Computed values

Q: What does DFT-PBEsol give for the (110) surface of anatase-type zirconium dioxide (t_film = 5.7 Å)?
A: The ionization energy is 6.71 eV.

Q: What does DFT-PBEsol give for the (0001) surface of stannic oxide in #152 (t_film = 12.5 Å)?
A: The mean distance to the nearest neighbour is 1.959 Å, the distance between the film's outermost nuclei is 9.804 Å and the shortest distance between two atoms is 1.923 Å.

Q: What does DFT-PBEsol give for a free-standing 2D crystal of Bi₃SbTe₆?
A: The electron affinity is 4.40 eV.

Q: What does optB88-vdW give for a substitutional As impurity at the Sn site in Pt₆GaSn in #123 (site fraction 1/4)?
A: The density of states within about 0.4 eV of the Fermi level is 0.442 states/eV per atom.

Q: What does DFT (LDA) give for the (110) surface of body-centered cubic niobium metal (t_film = 4.7 Å)?
A: The work function is 4.67 eV.
Experimentally, it has a work function of 4.63 eV ((110) face).

Q: What does PBE+D3(BJ) give for neutral antisite Mo on the Ta sublattice in TaMoSe₄ in #187 (24-atom supercell) (remark: doubtful)?
A: The density of states within about 0.4 eV of the Fermi level is 0.314 states/eV per atom.

Task: estimate the DFT-PBEsol result for the (111) surface of AuCu3-type lanthanum tristannide (t_film = 8.2 Å).
Answer: work function 3.85 eV

Q: What does DFT-HSE06 give for a substitutional Ga impurity at the Mn site in Ba₂MnO₃ in #15 (site fraction 1/4) (remark: not the ground state; doubtful)?
A: The computed widest gap near the Fermi level is 0.772 eV.

Q: What does HSEsol give for the (112̄0) surface of HgZnTe₂ in #160 (t_film = 6.7 Å)?
A: The electron affinity is 3.79 eV.

Task: estimate the DFT-PBE result for neutral interstitial B in alpha-iron disilicide (24 atoms per supercell, pure elements as reference).
Answer: formation energy 2.65 eV

Task: estimate the PBE+D3(BJ) result for the (001) surface of zinc sulphide in #136 (t_film = 11.4 Å) (remark: doubtful: it includes the strain energy of another functional's geometry).
Answer: surface energy 0.69 J/m²

Q: What does MACE-MPA-0+D3(BJ) (machine-learned potential) give for neutral antisite Se on the Mo sublattice in WMoSe₄ in #59 (24 atoms per supercell, pure elements as reference)?
A: The formation energy is 3.98 eV.